Calculated properties

1. Ni3Fe intermetallic in R-3m, under biaxial strain of +2% in the (0001) plane: DFT (PBEsol) lattice constant a 2.510 Å, lattice constant c 23.91 Å, density 8.855 g/cm³, mean distance to the nearest neighbour 2.463 Å, shortest distance from Fe to its first shell of neighbours 2.462 Å, longest distance from Fe to its first shell of neighbours 2.510 Å
2. TbNi4As12 (terbium nickel arsenide) in Im-3: DFT (PBE) lattice constant a 8.491 Å
3. CuPt-ordered Ga2PAs in R3m: DFT (PBE) lattice constant a 3.977 Å, lattice constant c 19.49 Å, density 4.578 g/cm³, mean distance to the nearest neighbour 2.411 Å, shortest distance from Ga to its first shell of neighbours 2.385 Å, longest distance from Ga to its first shell of neighbours 2.484 Å
4. CdS (cadmium sulfide) in P6_3/mmc, +2% uniaxial deformation along [11-20]: DFT (PBEsol) lattice constant a 3.805 Å, lattice constant c 6.350 Å, density 5.940 g/cm³, mean distance to the nearest neighbour 2.697 Å, shortest distance from S to its first shell of neighbours 2.697 Å, longest distance from S to its first shell of neighbours 2.737 Å [experiment: unstrained CdS (phase not stated): density = 4.82 g/cm³ (single crystal, hexagonal, class 6mm)]
5. In4Se3S in Pm-3m: DFT (PBEsol) lattice constant a 5.763 Å, density 6.318 g/cm³, mean distance to the nearest neighbour 2.881 Å, shortest distance from S to its first shell of neighbours 2.881 Å, longest distance from S to its first shell of neighbours 2.881 Å
6. In3Te2S in I4/mmm: DFT (r2SCAN) lattice constant a 4.315 Å, lattice constant c 17.97 Å, density 6.270 g/cm³, mean distance to the nearest neighbour 2.866 Å, shortest distance from Te to its first shell of neighbours 3.012 Å, longest distance from Te to its first shell of neighbours 3.254 Å
7. Ca2TaPbO6 (calcium tantalum lead oxide) in P4/mmm, under 2.5 GPa: DFT (LDA) lattice constant a 5.878 Å, lattice constant c 4.066 Å, density 6.671 g/cm³, mean distance to the nearest neighbour 2.156 Å, mean distance from the Pb site to its 6 nearest neighbours 2.163 Å
8. SnGe2Te3 in I4/mmm, under 4.5 GPa: DFT (PBEsol) lattice constant a 4.168 Å, lattice constant c 17.62 Å, density 7.020 g/cm³, mean distance to the nearest neighbour 2.879 Å, shortest distance from Te to its first shell of neighbours 2.845 Å, longest distance from Te to its first shell of neighbours 3.014 Å
9. alpha-Ga2O3 in R-3c, +2.4% uniaxial deformation along [0001]: DFT (PBE) lattice constant a 5.040 Å, lattice constant c 13.97 Å, density 6.077 g/cm³, mean distance to the nearest neighbour 1.960 Å, shortest distance from Ga to its first shell of neighbours 1.960 Å, longest distance from Ga to its first shell of neighbours 2.118 Å [experiment: unstrained Ga2O3 (corundum, R-3c): a = 4.982, c = 13.439 Å; unstrained Ga2O3 (α, R-3c): density = 6.4 g/cm³]
10. ScInN2 in P4/mmm, -0.5% uniaxial strain along [001]: DFT (LDA) lattice constant a 3.191 Å, lattice constant c 4.537 Å, density 6.749 g/cm³, mean distance to the nearest neighbour 2.256 Å, shortest distance from N to its first shell of neighbours 2.256 Å, longest distance from N to its first shell of neighbours 2.269 Å
11. FeB4 (iron boride) in Pnnm: DFT (PBEsol) lattice constant a 4.469 Å, lattice constant b 5.266 Å, lattice constant c 2.990 Å, density 4.676 g/cm³, mean distance to the nearest neighbour 1.759 Å, shortest distance from Fe to its first shell of neighbours 1.991 Å [experiment: a = 4.579, b = 5.298, c = 2.999 Å (diffraction, on the paper's own axes)]
12. Ti2Nb3CrN6 (titanium niobium chromium nitride) in P3m1, +2% uniaxial deformation along [11-20]: DFT (PBEsol) lattice constant a 3.026 Å, lattice constant c 14.71 Å, density 7.183 g/cm³, mean distance to the nearest neighbour 2.113 Å, shortest distance from Cr to its first shell of neighbours 2.054 Å, longest distance from Cr to its first shell of neighbours 2.084 Å
13. Bi2O2Se in I4/mmm, -1.6% uniaxial strain along [001]: DFT (PBEsol) lattice constant a 3.887 Å, lattice constant c 11.95 Å, density 9.726 g/cm³, mean distance to the nearest neighbour 2.500 Å, shortest distance from Bi to its first shell of neighbours 2.313 Å, longest distance from Bi to its first shell of neighbours 2.313 Å [experiment: unstrained Bi2O2Se (body-centred tetragonal layered, I4/mmm): a = 3.89 Å (X-ray diffraction)]
14. MoZrS4 (molybdenum zirconium sulfide) in Cmmm, under 2 GPa: DFT (r2SCAN) lattice constant a 8.450 Å, lattice constant b 8.527 Å, lattice constant c 3.429 Å, density 4.239 g/cm³, mean distance to the nearest neighbour 2.417 Å, shortest distance from Mo to its first shell of neighbours 2.386 Å
15. Tb2Ni17Si8P in Fmmm: DFT (PBE) lattice constant a 10.76 Å, lattice constant b 11.22 Å, lattice constant c 11.44 Å
16. Cs2ZrBr3I3 in R3m: DFT (r2SCAN) lattice constant a 8.163 Å, lattice constant c 19.67 Å, density 4.290 g/cm³, mean distance to the nearest neighbour 3.025 Å, shortest distance from I to its first shell of neighbours 2.891 Å, longest distance from I to its first shell of neighbours 2.891 Å
17. LuTaO4 (lutetium tantalum oxide) in P-4m2, under 4 GPa: DFT (PBEsol) lattice constant a 3.510 Å, lattice constant c 5.177 Å, density 10.93 g/cm³, mean distance to the nearest neighbour 2.065 Å, mean distance from the Lu site to its 4 nearest neighbours 2.119 Å [experiment: LuTaO4 (phase not stated) at ambient pressure: density = 9.75 g/cm³]
18. HfZr2VN4 (hafnium zirconium vanadium nitride) in Pmm2, +2.4% uniaxial deformation along [010]: DFT (PBE) lattice constant a 3.168 Å, lattice constant b 4.624 Å, lattice constant c 6.308 Å, density 8.409 g/cm³, mean distance to the nearest neighbour 2.207 Å, shortest distance from Hf to its first shell of neighbours 2.179 Å
19. SnPt2S6 (tin platinum sulfide) in P-31m: PBE+D3(BJ) lattice constant a 6.205 Å, lattice constant c 5.448 Å, density 6.410 g/cm³, mean distance to the nearest neighbour 2.415 Å, shortest distance from Sn to its first shell of neighbours 2.558 Å, longest distance from Sn to its first shell of neighbours 2.558 Å
20. NbMoSe2Te2 in P-6m2, at 1.5 GPa: PBE+D3(BJ) lattice constant a 3.369 Å, lattice constant c 13.25 Å, density 7.678 g/cm³, mean distance to the nearest neighbour 2.660 Å, shortest distance from Mo to its first shell of neighbours 2.545 Å, longest distance from Mo to its first shell of neighbours 2.545 Å
21. D03 Fe3Al: DFT (PBE) lattice constant a 5.738 Å, density 6.839 g/cm³, mean distance to the nearest neighbour 2.485 Å [experiment: a = 5.79 Å (295 K, room-temperature experimental value quoted from earlier work), density = 6.7 g/cm³]
22. Ba2HfO4 (barium hafnium oxide) in I4/mmm: DFT (PBEsol) lattice constant a 4.144 Å, lattice constant c 13.44 Å, density 7.441 g/cm³, mean distance to the nearest neighbour 2.243 Å, shortest distance from O to its first shell of neighbours 2.072 Å, longest distance from O to its first shell of neighbours 2.093 Å
23. LiNbO3-type LiTaO3, -1.5% uniaxial deformation along [11-20]: DFT (PBE) lattice constant a 5.182 Å, lattice constant c 13.97 Å, density 7.296 g/cm³, mean distance to the nearest neighbour 1.942 Å, shortest distance from Ta to its first shell of neighbours 1.914 Å, longest distance from Ta to its first shell of neighbours 2.110 Å [experiment: unstrained LiTaO3 (3m, R3c): density = 7.45 g/cm³ (single crystal); unstrained LiTaO3 (R3c): a = 5.154, c = 13.783 Å (293 K, diffraction)]
24. InAlSb2 (indium aluminum antimonide) in R3m: DFT (PBEsol) lattice constant a 4.484 Å, lattice constant c 21.97 Å, density 5.017 g/cm³, mean distance to the nearest neighbour 2.707 Å
25. W4S5Se3 in Cm, ordered Cm structure with 45% unlike-atom pairs: PBE+D3(BJ) lattice constant a 12.88 Å, lattice constant b 6.406 Å, lattice constant c 5.547 Å, density 8.582 g/cm³, mean distance to the nearest neighbour 2.438 Å, β of the conventional cell 106.7 °
26. InAlN2 (indium aluminum nitride) in P3m1, -4.5% uniaxial deformation along [0001]: DFT (PBEsol) lattice constant a 3.352 Å, lattice constant c 5.204 Å, density 5.571 g/cm³, mean distance to the nearest neighbour 1.938 Å, shortest distance from N to its first shell of neighbours 1.842 Å, longest distance from N to its first shell of neighbours 2.143 Å
27. MgBrI in P3m1: PBE+D3(BJ) lattice constant a 3.982 Å, lattice constant c 6.529 Å, density 4.280 g/cm³, mean distance to the nearest neighbour 2.770 Å, shortest distance from I to its first shell of neighbours 2.878 Å, longest distance from I to its first shell of neighbours 2.878 Å
28. T-La2CuO4 in I4/mmm, under biaxial strain of +3.6% in the (110) plane: DFT (PBEsol) lattice constant a 3.765 Å, lattice constant c 13.52 Å, density 7.043 g/cm³, mean distance to the nearest neighbour 2.159 Å, shortest distance from Cu to its first shell of neighbours 1.882 Å, longest distance from Cu to its first shell of neighbours 1.882 Å [experiment: unstrained La2CuO4 (Cmce): density = 7.03 g/cm³ (single crystal, annealed in N2); unstrained La2CuO4 (tetragonal, I4/mmm): a = 3.81, c = 13.18 Å]
29. CaSrSn2O6 (calcium strontium tin oxide) in P4/mmm, under 12 GPa: DFT (LDA) lattice constant a 3.924 Å, density 6.337 g/cm³, mean distance to the nearest neighbour 2.120 Å, mean distance from the Sn site to its 6 nearest neighbours 1.962 Å
30. Li2PbGeS4 in I-4, -1% biaxial strain in the (001) plane: DFT (PBEsol) lattice constant a 5.701 Å, lattice constant c 11.61 Å, density 3.715 g/cm³, mean distance to the nearest neighbour 2.367 Å, shortest distance from Li to its first shell of neighbours 2.433 Å, longest distance from Li to its first shell of neighbours 2.535 Å [experiment: unstrained Li2PbGeS4 (tetragonal, I-42m): density = 4.244 g/cm³ (173 K, calculated from X-ray cell)]
31. Si2CGe in Pmn2_1, under biaxial strain of +0.75% in the (001) plane: DFT (PBEsol) lattice constant a 3.323 Å, lattice constant b 6.447 Å, lattice constant c 5.562 Å, density 3.924 g/cm³, mean distance to the nearest neighbour 2.034 Å, shortest distance from C to its first shell of neighbours 1.928 Å
32. CoCu3Al3 intermetallic in Imm2: DFT (PBEsol) lattice constant a 2.778 Å, lattice constant b 3.421 Å, lattice constant c 18.21 Å, density 6.344 g/cm³, mean distance to the nearest neighbour 2.475 Å, shortest distance from Co to its first shell of neighbours 2.414 Å